DFT results

Task: estimate the GGA-PBEsol result for CdZnMo2O8 [P2] (-0.8% biaxial strain in the (100) plane).
Answer: volume 12 Å³/atom

Task: estimate the EAM (force field) result for C14 Laves phase TiFe2 [P63/mmc] (-4.5% biaxial strain in the (0001) plane, other dimensions held).
Answer: energy difference ΔE with respect to the unstrained lattice 78.40 meV atom⁻¹ and average in-plane stress (tensile positive) -23.03 GPa

Task: estimate the PET-OMat-S (machine-learned potential) result for Co3NiSiGe [Pm] (+1.5% biaxial strain in the (010) plane).
Answer: volume 11 Å³/atom

Q: What does DFT-LDA give for A15 SnTa3?
A: The DOS near E_F (about ±0.2 eV) is 1.241 states/eV per atom.

Task: estimate the r²SCAN result for BaPbPBr [Pmm2].
Answer: CBM effective mass 0.60 mₑ

Q: What does GGA-PBEsol give for TiTaN2 [P-6]?
A: The ΔE_f is -1.5 eV/atom.

Q: What does GGA-PBEsol give for GePb2O6 [C2] (remark: doubtful: the gap is so narrow that the bands may be inverted)?
A: The CBM effective mass is 0.18 mₑ.

Task: estimate the PW91 result for a freestanding sheet of Mo2TiS6 (in the unit cell of TiSn2S6).
Answer: DOS near E_F (about ±0.2 eV) 0.598 states/eV per atom

Q: What does PBE+D3(BJ) give for ordered W0.75Mo0.25SeTe [Cm] (biaxial ε_∥ = +1.6%, (100) plane)?
A: The a-axis length is 27.07 angstrom, the b lattice parameter is 3.435 angstrom, the lattice parameter c is 5.945 angstrom, the theoretical density is 9.065 g/cm^3, the average nearest-neighbor distance ⟨d_NN⟩ is 2.605 angstrom and the shortest center-to-vertex distance in the Mo coordination polyhedron is 2.551 angstrom.

Task: estimate the GGA-PBEsol result for CuCo2Ni [Pmm2] (+1.12% shear strain between [100] and [001]).
Answer: magnetic moment per atom 1.0 μB per atom

Task: estimate the GGA-PBE result for NiCo3Si8 [Pmmm].
Answer: volume 13 Å³/atom

Q: What does SCAN give for a freestanding sheet of ordered In0.5Ga0.5S0.5Se0.5?
A: The theoretical band-gap energy is 2.2 eV.

Experiment gives unstrained FeNi3 (Pm-3m) a volume of 11.14 Å³/atom (diffraction).
Q: What does EAM (force field) give for FeNi3 [R-3m] (biaxial ε_∥ = +0.5%, (11-20) plane)?
A: The volume is 11 Å³/atom.

As measured, unstrained MgO (Fm-3m) has a density of 3.58 g/cm³ (Irtran 5). As measured, unstrained MgO (NaCl type, Fm-3m) has a = 4.21 Å (273 K, regression of lattice parameter data, value at 0 C).
Task: estimate the GGA-PBE result for MgO [Fm-3m] (-1.5% uniaxial strain along [111]).
Answer: a-axis length 4.239 angstrom, theoretical density 3.515 g/cm^3, average nearest-neighbor distance ⟨d_NN⟩ 2.119 angstrom, shortest center-to-vertex distance in the Mg coordination polyhedron 2.119 angstrom, longest Mg bond length in the first coordination shell 2.119 angstrom and strain averaged over the two transverse directions 0.232 %

Task: estimate the HSE06@PBE result for In6GaAlN8 [P3m1].
Answer: theoretical direct band gap 1.417 eV

Task: estimate the PBE0 result for ordered InTe0.25Se0.375S0.375 [P3m1].
Answer: theoretical direct band gap 1.496 eV

Task: estimate the MACE-MPA-0 (machine-learned potential) result for Mo6WC7 [P-6m2] (biaxial ε_∥ = -1.6%, (11-20) plane).
Answer: volume 10 Å³/atom

Q: What does rev-vdW-DF2 give for WMoS2Te2 [P-6m2] (remark: doubtful)?
A: The Hill-averaged shear modulus G_H is 33.26 GPa, the modulus of elasticity (Hill average) is 81.96 GPa, the single-crystal elastic constant C11 is 174.1 GPa, the single-crystal elastic constant C12 is 51.51 GPa, the single-crystal elastic constant C13 is 12.06 GPa and the single-crystal elastic constant C33 is 52.00 GPa.

Q: What does DFT-LDA give for Pb2CGe [P-6m2] (remark: doubtful: the k-mesh, or the interpolation on it, may be too coarse)?
A: The DOS near E_F (about ±0.2 eV) is 0.840 states/eV per atom and the Fermi-surface average of v_F is 4.767 10⁵ m/s.

Q: What does DFT-LDA give for HgH2 [P4_2/mnm] (remark: doubtful)?
A: The theoretical band-gap energy is 1.0 eV.

Experimentally, unstrained Pt3V (phase not stated) has an ordered moment of 1 μB (for V, 1.7 K, atomically ordered).
Q: What does WC give for Cu3Au-type Pt3V (biaxial ε_∥ = -0.5%, (111) plane)?
A: The DOS near E_F (about ±0.2 eV) is 1.122 states/eV per atom, the spin polarisation near the Fermi level is 72.45 % and the largest atomic spin magnetic moment is 1.417 Bohr magnetons.

Task: estimate the GGA-PBE result for Hf4ZnSi [I422] (-2% uniaxial strain along [110]).
Answer: DOS near E_F (about ±0.2 eV) 1.028 states/eV per atom, energy difference ΔE with respect to the unstrained lattice 3.765 meV atom⁻¹ and axial stress under uniaxial loading (tensile positive) -3.043 GPa

Q: What does PBE+D3(BJ) give for Sb2S2Te [I4/mmm] (remark: without LO-TO splitting)?
A: The highest-frequency Γ mode without LO–TO splitting is 299 cm⁻¹.

Task: estimate the DFT-LDA result for Pb3SeTe2 [C2/m] (remark: doubtful: it includes the strain energy of another functional's geometry).
Answer: ΔE_f -0.4 eV/atom